{"formula": "β-CuI", "sg": "P6₃mc, no. 186", "xc": "rev-vdW-DF2", "calculated minimum direct band gap [eV]": 1.187, "observed": "CuI (F-43m): band gap 2.95 eV"}
{"formula": "Hf2SSe3", "sg": "Pm", "case": "sheet, 1 layer", "xc": "DFT (LDA)", "calculated minimum direct band gap [eV]": 0.626, "observed": "bulk Hf2SSe3 (alloy, P-3m1): band gap 1.35 eV (300 K, optical absorption edge)"}
{"formula": "indium arsenide (InAs)", "case": "(110)-cut slab, t ≈ 9 Å, outermost As atoms replaced with Sb", "xc": "DFT-PBE", "calculated minimum direct band gap [eV]": 0.653}
{"formula": "tungsten molybdenum sulfide (WMoS₄)", "sg": "C2/m, no. 12", "xc": "HSE06@PBE", "calculated minimum direct band gap [eV]": 2.071, "observed": "Mo0.5W0.5S2 (alloy, 2H, P63/mmc): smallest direct gap 1.94 eV (80 K, reflectance spectroscopy)"}
{"formula": "low quartz (SiO₂)", "case": "(0001) facet, slab thickness = 9.1 Å", "xc": "HSE06@PBE", "calculated minimum direct band gap [eV]": 5.702, "observed": "bulk SiO2 (P42/mnm): optical gap 8.75 eV (single crystal, 290 K, optical absorption threshold)"}
{"formula": "orthorhombic LaScO3", "sg": "Pnma", "case": "(001) surface, 11.4 Å film", "xc": "DFT-PBE", "calculated minimum direct band gap [eV]": 3.609, "observed": "bulk LaScO3 (Pnma): band gap 6.0 eV (onset of optical conductivity)"}
{"formula": "NaH", "sg": "Fm-3m", "case": "(001) surface, 7.2 Å film", "xc": "HSE06@PBE", "calculated minimum direct band gap [eV]": 5.206}
{"formula": "In₄Te₂SeS", "sg": "Pm, no. 6", "xc": "PBE+D3(BJ)", "calculated minimum direct band gap [eV]": 0.223}
{"formula": "titanium oxide (TiO₂)", "sg": "P3₁21, no. 152", "case": "(101̄1) facet, slab thickness = 3.9 Å", "xc": "DFT-PBE", "calculated minimum direct band gap [eV]": 2.629, "observed": "bulk TiO2 (anatase, I41/amd): smallest direct gap 3.5 eV"}
{"formula": "InAlPSb", "sg": "R3m", "case": "(11-20) surface, 4.3 Å film", "xc": "DFT (r2SCAN)", "calculated minimum direct band gap [eV]": 2.100}
{"formula": "BeZn2S2Se", "sg": "P3m1", "case": "(11-20) surface, 3.7 Å film", "xc": "HSE06@PBE", "calculated minimum direct band gap [eV]": 4.300}
{"formula": "HgTe", "sg": "F-43m", "case": "(110) surface, 7.1 Å film", "xc": "hybrid DFT (HSE06)", "calculated minimum direct band gap [eV]": 1.318, "observed": "bulk HgTe (F-43m): band gap 0 eV (a semimetal, at an unstated temperature)"}
{"formula": "SnGeO4", "sg": "P21/c", "xc": "DFT-PBE", "calculated minimum direct band gap [eV]": 0.663}
{"formula": "Ga₂Al₂P₃As", "sg": "Cm, no. 8", "xc": "HSE06@PBE", "calculated minimum direct band gap [eV]": 1.987}
{"formula": "In2GaAs3", "sg": "P3m1", "xc": "HSEsol", "calculated minimum direct band gap [eV]": 0.348}
{"formula": "ZrSnS4", "sg": "P2/m", "case": "sheet, 3 layers", "xc": "PBE+D3(BJ)", "calculated minimum direct band gap [eV]": 0.894}